Computed values

ordered Mg0.5Zn0.5O [P3m1], ordering with P3m1 symmetry, 50% of pairs unlike
functional: PBE
lattice parameter along the a axis: 3.300 Å
length of lattice vector c: 15.63 Å
calculated density: 4.114 g/cm3
mean nearest-neighbour (NN) spacing: 1.996 Å

Cd3Se2Te [P3m1]
functional: PBEsol
lattice parameter along the a axis: 4.402 Å
length of lattice vector c: 10.78 Å
calculated density: 5.716 g/cm3
mean nearest-neighbour (NN) spacing: 2.663 Å
shortest Se–X distance (X in the first shell): 2.629 Å
d_max from Se to its first coordination shell: 2.669 Å

FeB2 [P6/mmm], -1.2% axial strain in the [0001] direction
functional: PBEsol
lattice parameter along the a axis: 3.044 Å
length of lattice vector c: 2.625 Å
calculated density: 6.109 g/cm3
mean nearest-neighbour (NN) spacing: 1.903 Å
shortest B–X distance (X in the first shell): 1.757 Å
d_max from B to its first coordination shell: 1.757 Å
experiment: unstrained FeB2 (P6/mmm): a = 3.045, c = 3.035 Å (diffraction)

CuAlCr4S8 [F-43m], at 4 GPa
functional: PBEsol
lattice parameter along the a axis: 9.710 Å
calculated density: 4.026 g/cm3
mean nearest-neighbour (NN) spacing: 2.263 Å
shortest Al–X distance (X in the first shell): 2.248 Å
d_max from Al to its first coordination shell: 2.248 Å
volumetric strain: -3.542 %
experiment: CuAlCr4S8 (F-43m) at ambient pressure: a = 9.941 Å (300 K, synchrotron powder XRD)

TaNbO5 [P21/m]
functional: PBE
lattice parameter along the a axis: 3.957 Å
lattice constant b: 3.854 Å
length of lattice vector c: 13.06 Å
calculated density: 5.902 g/cm3
mean nearest-neighbour (NN) spacing: 1.883 Å
conventional unit cell angle β: 90.04 degrees

M'-YTaO4 [P2/c], -1.2% biaxial strain in the (001) plane
functional: PBEsol
lattice parameter along the a axis: 5.044 Å
lattice constant b: 5.357 Å
length of lattice vector c: 5.328 Å
calculated density: 7.753 g/cm3
mean nearest-neighbour (NN) spacing: 1.974 Å
shortest Y–X distance (X in the first shell): 2.282 Å
experiment: YTaO4 (M' monoclinic, P2/c): density = 7.55 g/cm³ (lightly doped phosphor); YTaO4 (P2/c): a = 5.109, c = 5.296 Å (powder, synchrotron X-ray diffraction, on the paper's own axes)

W3TaSe5Te3 [Pm], +0.75% axial strain in the [100] direction
functional: PBE+D3(BJ)
lattice parameter along the a axis: 5.924 Å
lattice constant b: 3.392 Å
length of lattice vector c: 13.12 Å
calculated density: 9.508 g/cm3
mean nearest-neighbour (NN) spacing: 2.594 Å
shortest Te–X distance (X in the first shell): 2.722 Å

w-BN, -1.2% equibiaxial strain in (0001)
functional: PBE
lattice parameter along the a axis: 2.523 Å
length of lattice vector c: 4.228 Å
calculated density: 3.537 g/cm3
mean nearest-neighbour (NN) spacing: 1.550 Å
shortest N–X distance (X in the first shell): 1.550 Å
d_max from N to its first coordination shell: 1.582 Å
experiment: unstrained BN (wurtzite, P63mc): a = 2.55 Å (300 K), density = 3.48 g/cm³ (300 K)